Calculated properties

Formula, Symmetry, System, measured, Functional, Remark, Result
CsInI3, R-3, -, -, SevenNet-l3i5 (machine-learned potential), -, shear modulus (Hill average) 3.76 GPa; Young's modulus (Hill average) 9.90 GPa; elastic constant C11 14.19 GPa; elastic constant C12 5.95 GPa; elastic constant C13 7.47 GPa; elastic constant C33 10.68 GPa
RbTe3, C2/m, -, -, AM05, doubtful: it includes the strain energy of another functional's geometry, formation energy -0.40 eV/atom
NaCrS2, P-3m1, on the lattice of NaRhS2, "unstrained NaCrS2 (R-3m): ordered moment 2.48 μB (for Cr, powder neutron diffraction)", WC, -, largest spin moment on one atom 2.753 μB
C40 titanium disilicide, No. 180, under 1.5 GPa pressure, TiSi2 (Fddd) at ambient pressure: volume 14.14 Å³/atom (diffraction), CHGNet 0.3.0 (machine-learned potential), -, volume 14.0 Å³/atom